At the r2SCAN+U level, Ba$_{2}$FeWO$_{6}$ [No. 99] shows a calculated minimum vertical gap between the valence and conduction bands of 1.44 eV.

According to DFT (PBE), Ta2NbB2 [P4/mbm] has a ρ of 12.46 g/cm^3, a formation energy with respect to competing phases of 2 meV/atom, a cohesive energy of the solid of 7.82 eV/atom and a DOS(E$_{F}$) of 0.27 per eV per atom.

According to DFT (r2SCAN), beta-BaZrF$_{6}$ has a formation energy per atom of -4.16 eV/atom.

At the DFT (r2SCAN) level, OsSiSe [Pmn21] (no spin) shows a ρ of 9.86 g/cm^3 and a cohesive energy of the solid of 5.37 eV/atom.

At the r2SCAN+rVV10 level, HfOF$_{2}$ [No. 98] shows a mean atomic volume of 20.5 Å3/atom.

According to DFT (PBE), Ta$_{3}$Mo$_{2}$Ga$_{3}$C [No. 193] has a mean atomic volume of 14.8 Å3/atom.

At the DFT (r2SCAN) level, TaCoP [No. 62] shows an upper bound on (BH)_max from self-consistent r2SCAN of 11 kJ/m³ and a magnetisation μ_0M computed with the r²SCAN functional of 0.23 T.

According to DFT (r2SCAN), SrCo$_{2}$H$_{6}$ [No. 162] (remark: the magnetic order is undecided) has a net magnetization of 0.00 μB per atom.

At the PBE+D3 level, NH$_{4}$PCl$_{4}$ [No. 4] shows a net magnetization of 0.00 μB per atom.

In experiments on MnIrSn (F-43m), the volume is 19.69 Å³/atom (diffraction). At the a learned potential, on a structure that the potential relaxed and DFT didn't level, MnIrSn [P4/nmm] shows an equilibrium volume V$_{0}$ from ML force field relaxation only (no DFT relaxation) of 18.02 Å3/atom, a MLFF formation energy E$_{form}$ of the MLFF-optimised structure without DFT re-optimisation of -0.239 eV/atom and a machine-learned force field energy above the hull of competing phases (MLFF-optimised geometry, not optimised by DFT) of 43 meV/atom.

At the hybrid DFT (HSE06) level, CsTlTe2 [I4/mcm] shows a calculated minimum vertical gap between the valence and conduction bands of 1.67 eV, a ρ of 5.89 g/cm^3 and a formation energy with respect to competing phases of 13 meV/atom.

According to hybrid DFT (HSE06), LiScTe2 [P-3m1] has a calculated minimum vertical gap between the valence and conduction bands of 2.09 eV.

According to DFT (r2SCAN), Ba$_{3}$WO$_{6}$ [No. 148] has a mean atomic volume of 17.0 Å3/atom.

According to r2SCAN+rVV10, PtGeTe [No. 14] has a ρ of 10.24 g/cm^3, a formation energy with respect to competing phases of 17 meV/atom, a cohesive energy of the solid of 4.72 eV/atom and a DOS(E$_{F}$) of 0.055 per eV per atom.

At the r2SCAN+U level, Rb$_{3}$NiO$_{2}$(O$_{2}$)$_{2}$ [No. 2] shows a largest atomic magnetic moment of 0.78 μB, a magnetization of 0.00 T and a lowest energy among non-FM spin configurations, referenced to FM of -4 meV per magnetic atom.

At the r2SCAN+rVV10 level, YCmBr$_{6}$ [No. 201] shows a ρ of 4.67 g/cm^3, a formation energy with respect to competing phases of 87 meV/atom and a cohesive energy of the solid of 4.18 eV/atom.

According to DFT (r2SCAN), VRuPt [No. 141] has a formation energy per atom of -0.45 eV/atom.

As measured, BaGe2 (orthorhombic BaSi2 type, Pnma) has a density of 5.14 g/cm³. According to DFT (r2SCAN), BaGe$_{2}$ [No. 131] has a ρ of 5.51 g/cm^3, a cohesive energy of the solid of 3.82 eV/atom and a DOS(E$_{F}$) of 0.326 per eV per atom.

According to HSE06 under pressure (with r2SCAN's cells and pressures), InPaF$_{6}$ [No. 79] has a HSE06 volume deformation potential of the minimum direct band gap of 2.35 eV.

As measured, B2O3 (phase not stated) has a formation enthalpy of -1272.8 kJ/mol (298 K, crystalline). According to hybrid DFT (HSE06), B$_{2}$O$_{3}$ [No. 43] has a formation energy per atom of -2.46 eV/atom.

In the lab, LaZn (Pm-3m) shows a formation enthalpy of -60 kJ/mol (give or take 0.053, at 298 K, by solution calorimetry in tin). According to DFT (r2SCAN), LaZn [Cmcm] has a formation energy per atom of -0.29 eV/atom.

According to r2SCAN+rVV10, HgGaAlTe$_{4}$ [No. 82] has a ρ of 6.00 g/cm^3, a formation energy with respect to competing phases of 0 meV/atom and a cohesive energy of the solid of 2.91 eV/atom.

Measurements on OsSbTe (P21/c) find a density of 10.96 g/cm³ (arsenopyrite type, 298 K, X-ray density). At the DFT (r2SCAN) level, OsSbTe [No. 14] shows a ρ of 10.82 g/cm^3 and a cohesive energy of the solid of 4.44 eV/atom.

At the r2SCAN+rVV10 level, ZrIBr [No. 62] shows a net magnetization of 0.00 μB per atom.

At the r2SCAN+U+rVV10 level, VICl [P213] shows a net magnetization of 1.00 μB per atom.

At the r2SCAN+rVV10 level, CaMgAsH [No. 129] shows a net magnetization of 0.00 μB per atom.

According to DFT (PBE), V$_{3}$Re$_{5}$ [No. 65] has a K$_{0}$ of 305 GPa.

At the PBEsol+DMFT at 600 K with a fixed double counting, paramagnetic level, Co7NiCu2 [R-3m] (double counting: fixed, kelvin: 600) shows a DMFT bandgap E$_{g}$ in the PM phase of 0.0 eV, a mass enhancement m*/m from DFT+DMFT of 2.1, a Sommerfeld coefficient γ per formula unit from DMFT of 104.1 mJ/(mol K²), a largest long-lived local moment along one axis in paramagnetic DMFT of 0.8 μB and a largest instantaneous local magnetic moment along one axis from DMFT of 1.62 μB.

According to DFT (PBE), CaZn2 [I41/amd] has a net magnetization of 0.00 μB per atom.

According to an optimally tuned hybrid (PBE-based, with a spin-orbit correction), cubic BaZrO$_{3}$ [No. 221] has a calculated energy difference ΔE$_{g}$ between the smallest direct and fundamental band gaps using the optimally tuned (OT) hybrid of 0.22 eV.

At the hybrid DFT (HSE06) level, Tl2IBr [Fm-3m] shows a calculated E$_{gap}$ of 2.33 eV.

At the DFT (r2SCAN) level, Cs$_{2}$RbAs [No. 216] shows a ρ of 4.28 g/cm^3 and a cohesive energy of the solid of 1.64 eV/atom.